Formula, Symmetry, Method, Remark, Volume [A^3/atom], measured
W3Pd2GeSi3, Fmm2, PET-MAD-S 1.6 (machine-learned potential), doubtful: it relaxed to a cell whose proportions differ from the given one's by over 8%, 14.5, -
orthorhombic Ga2InAl5N6As2, Imm2, DFT (PBEsol), -, 13.8, -
tetragonal CoFe4, I4/m, DFT (PBE), -, 11.6, -
Sc3Al2N5, R-3m, PET-MAD-S 1.6 (machine-learned potential), -, 10.1, -
orthorhombic ZrGeTe4, Cmc2_1, PBE+D3(BJ), -, 28.3, "volume = 29.04 Å³/atom (150 K, diffraction)"
cubic RuNi3Si8, Pm-3m, DFT (PBE), -, 13.8, -
Zr2N, P42/mnm, CHGNet 0.3.0 (machine-learned potential), -, 16.4, -
orthorhombic Sn4Pt, Ccce, PET-OMAD-S (machine-learned potential), -, 23.4, volume = 23.39 Å³/atom (diffraction)
TiTaGe2Si2, F222, DFT (r2SCAN), -, 15.1, -
Pt2Ge, I4/mmm, DFT (PBE), -, 17.1, -
zinc-blende AlP, -, PBEsol+D3, -, 20.2, -
Rb2Pb2Sn2O7, P-3, MACE-MPA-0 (machine-learned potential), -, 22.9, -
monoclinic Ga5InP6, Cm, DFT (PBEsol), -, 20.9, -
Cs2GeCl6, Fm-3m, DFT (PBEsol), -, 29.2, volume = 29.56 Å³/atom (diffraction)
monoclinic GaAlCdSe4, C2, PET-OMat-S+D3(BJ) (machine-learned potential), -, 25.4, -
orthorhombic SnO, Pmn2_1, rev-vdW-DF2, -, 19.0, SnO (P4/nmm): volume = 17.48 Å³/atom (diffraction)
rhombohedral In2AsSb, R3m, PET-OMat-S (machine-learned potential), -, 33.1, -
orthorhombic PbCs2GeI6, Pmc2_1, DFT (LDA), -, 39.3, -
trigonal Ni3Co3PdFe2, P31m, DFT (PBEsol), -, 11.1, -
rhombohedral Al2AgNi, R-3m, MACE-MPA-0 (machine-learned potential), -, 14.6, -
HgMgZn2S2Se2, Ima2, MACE-MPA-0 (machine-learned potential), -, 24.4, -
monoclinic PtHfSe3Te, Pm, PBE+D3(BJ), -, 23.5, -
monoclinic CdSiO3, C2/m, SevenNet-l3i5+D3(BJ) (machine-learned potential), -, 12.1, "CdSiO3 (P21/c): volume = 12.62 Å³/atom (293 K, diffraction)"
SnGeO4, Cmmm, rigid-ion Morse (force field), -, 10.6, -